First-principles data

crystal	space group	lab value	method	result
In2BP3O12	P6_3/m	a = 8.17, c = 7.737 Å (293 K, diffraction)	optB86b-vdW	cell length a 8.187 Å; c lattice constant 7.818 Å
ZnDyCsTe3	Cmcm	a = 4.384, b = 16.709, c = 11.619 Å (153 K, diffraction, on the paper's own axes)	LDA	cell length a 4.288 Å; unit cell dimension b 16.352 Å; c lattice constant 11.348 Å
Li3BO3	P21/c	-	r2SCAN0	cell length a 3.218 Å; unit cell dimension b 9.087 Å; c lattice constant 8.223 Å; unit cell parameter beta 100.97 °
tetragonal Na3SbS4	-	a = 7.165, c = 7.29 Å (diffraction)	r2SCANh	cell length a 7.126 Å; c lattice constant 7.338 Å